Simulation summary

At the GW (G₀W₀@PBE) level, 2H-CSi (P63mc, hexagonal) shows a theoretical min. direct gap of 4.945 eV. As measured, CSi (3C, F-43m) has a smallest direct gap of 6.0 eV (298 K).

At the MS2 level, orthorhombic palladium niobium selenide (Pd3Nb2Se8) (Pbam, orthorhombic) shows a theoretical min. direct gap of 0.742 eV.

At the HSE06@PBE level, Sn3GeO8 (C2/m) (+3% biaxial strain in the (001) plane) shows a theoretical min. direct gap of 2.262 eV.

At the HSE06@PBE level, trigonal C6HfSi5 (P3m1, trigonal) shows a theoretical min. direct gap of 2.092 eV.

According to HSE06@PBE, In3AlO6 (R3) has a theoretical min. direct gap of 3.156 eV.

At the HSE06@PBE level, hexagonal FH2La (P6/mmm, hexagonal) (uniaxially strained by +1.6% along [11-20]) shows a theoretical min. direct gap of 3.179 eV.

At the r²SCAN level, monoclinic aluminum gallium oxide (Al3GaO6) (Cm, monoclinic) ((010) plane strained biaxially by -4.5%) shows a theoretical min. direct gap of 5.356 eV. As measured, Al3GaO6 (alloy, R-3c) has a band gap of 7.88 eV (film, XPS energy-loss onset).

According to GGA-PBE, tetragonal CdLi2Se4Si (I-4, tetragonal) has a theoretical min. direct gap of 2.396 eV.

At the GGA-PBEsol level, rutile GeO2 shows a theoretical min. direct gap of 0.938 eV. When it is measured, the band gap is 4.68 eV (rutile, 10 K, optical absorption).

According to DFT-LDA, trigonal indium aluminum phosphide (In2AlP3) (P3m1, trigonal) has a theoretical min. direct gap of 1.201 eV.

At the r²SCAN level, trigonal yttrium lutetium oxide (YLuO3) (P3m1, trigonal) ((0001) plane strained biaxially by -2%) shows a theoretical min. direct gap of 4.876 eV.

According to GW (G₀W₀@PBE), InGa2AlO6 (R3) has a theoretical min. direct gap of 4.144 eV.

According to HSE06@PBE, tetragonal AsF5 (I4/m, tetragonal) has a theoretical min. direct gap of 6.128 eV.

At the r²SCAN level, orthorhombic indium gallium aluminum antimonide (InGa2AlSb4) (Pmm2, orthorhombic) ((001) plane strained biaxially by -2.4%) shows a theoretical min. direct gap of 0.628 eV.

At the AM05 level, rocksalt HNa ((001) plane strained biaxially by -1%) shows a theoretical min. direct gap of 4.598 eV.

According to PW91, monoclinic Ga2O7PSc (Cm, monoclinic) has a theoretical min. direct gap of 4.199 eV.

At the HSE06@PBE level, Ga5AlN6 (P3m1) (-0.5% biaxial strain in the (0001) plane) shows a theoretical min. direct gap of 3.490 eV.

According to PBEsol+U, SnGeO4 (F-43m) has a theoretical min. direct gap of 1.829 eV.

According to PBEsol0, rhombohedral scandium gallium aluminum oxide (ScGa2AlO6) (R3, rhombohedral) (ε_biax = -3% in the (0001) plane, all other strains zero) has a theoretical min. direct gap of 7.511 eV.

According to HSE06@PBE, gamma-Si3N4 (Fd-3m) (+1% biaxial strain in the (001) plane, other dimensions held) has a theoretical min. direct gap of 4.509 eV. When unstrained Si3N4 (γ, spinel, Fd-3m) is measured, the band gap is 5.05 eV.

According to GGA-PBEsol, tetragonal cesium silicide (CsSi) (I41/acd, tetragonal) (ε_biax = +2.25% in the (100) plane, all other strains zero) has a theoretical min. direct gap of 1.172 eV.

At the HSE06@PBE level, trigonal magnesium bromide (MgBr2) (P-3m1, trigonal) (at the lattice parameters of MgCl2) shows a theoretical min. direct gap of 5.971 eV.

According to rev-vdW-DF2, Ge4S2SeTe (Pm) (+2% biaxial strain in the (001) plane) has a theoretical min. direct gap of 0.405 eV.

According to PBE+D3(BJ), Ga2PSb (P-4m2) (on the lattice of Ga2PAs) has a theoretical min. direct gap of 0.238 eV.

At the GW (G₀W₀@PBE) level, tetragonal strontium sulfide (SrS2) (I4/mcm, tetragonal) shows a theoretical min. direct gap of 3.179 eV.

According to mBJ, 18R-ZnS (R3m) has a theoretical min. direct gap of 3.837 eV. Measurements on ZnS (sphalerite, F-43m) find a band gap of 3.6 eV (at Γ).

At the DFT-LDA level, trigonal hafnium zirconium sulfide (HfZrS4) (P-3m1, trigonal) shows a theoretical min. direct gap of 1.303 eV.

At the GW (G₀W₀@PBE) level, ZrO2 (P42/nmc) (+2% biaxial strain in the (110) plane, other dimensions held) shows a theoretical min. direct gap of 5.512 eV. When ZrO2 (tetragonal, P42/nmc) is measured, the smallest direct gap is 5.87 eV (film, nanostructure, 5 nm layers in Al2O3 nanolaminate, Al2O3 absorption subtracted, optical transmission and reflection).

At the GW (G₀W₀@PBE) level, rocksalt ClNa shows a theoretical min. direct gap of 7.853 eV. In the lab, ClNa (Fm-3m) shows a band gap of 9.0 eV (approximate value).

At the GW (G₀W₀@PBE) level, trigonal lanthanum yttrium oxide (LaYO3) (P3m1, trigonal) shows a theoretical min. direct gap of 6.280 eV.

According to r²SCAN, rhombohedral CdGeSTe (R3m, rhombohedral) has a theoretical min. direct gap of 0.930 eV.

According to GGA-PBE, an atomically thin sheet of BiSbTe3 has a theoretical min. direct gap of 1.040 eV.